Calculated properties

HSE06@PBE gives InAlP2 [P-4m2] (on the lattice of GaAlP2) a theoretical lowest direct bandgap of 1.954 eV. As measured, Al0.5In0.5P (alloy, F-43m) has a smallest direct gap of 2.69 eV (film, 5 K).

PW91+SOC predicts that Ag2Pt [P-3m1] (at the lattice parameters of PtCu2) has a theoretical E_gap of 0.00 eV.

DFT-PBEsol gives rock-salt CaO [Fm-3m] a ν_VRH of 0.219, a speed of sound (longitudinal, polycrystalline) of 8.051 km s⁻¹, a transverse wave speed cT in a polycrystalline solid of 4.831 km s⁻¹ and a Debye temperature ΘD from the average sound velocity of 667.4 K. In the lab, CaO (Fm-3m) shows a Poisson's ratio of 0.212 (rock salt, 298 K, Hill average of single-crystal constants, ultrasonic pulse), a longitudinal speed of sound of 8.118 km/s (rock salt, 298 K, Hill average of single-crystal constants, ultrasonic pulse), a transverse speed of sound of 4.932 km/s (rock salt, 298 K, Hill average of single-crystal constants, ultrasonic pulse) and a Debye temperature of 654 K (lime, polycrystal, 298 K, from elastic constants, 98% dense).

DFT-r2SCAN gives hexagonal Li3P an effective mass of electrons of 0.31 m0.

DFT-PBEsol gives ordered Rb0.25K0.75H [Pm-3m] an E_form of -0.20 eV/atom.

DFT (LDA) predicts that LiI [Fm-3m] (-0.75% biaxial strain in the (001) plane) has a mh* (harmonic average over directions) of 0.626 m0, a strain-induced change in total energy of 0.517 meV/atom and an average in-plane stress (tensile positive) of -0.436 GPa.

DFT-PBEsol gives CNTi2 [R-3m] a D(E) averaged from about 0.2 eV below to about 0.2 eV above EF of 0.324 states/eV per atom, an average vF of 6.124 10⁵ m/s, a Drude ħω_p (rms average over x, y and z) of 6.293 eV, a basal-plane Drude plasma energy ħω_p of 6.333 eV, an intraband plasma frequency ωp (E ∥ c) of 6.212 eV and a directionally averaged resistivity–mean free path product of 8.489 10⁻¹⁶ Ω m².

PET-OMAD-S (machine-learned potential) gives GaGeHSr [P3m1] a mean atomic volume of 18.5 Å³/atom.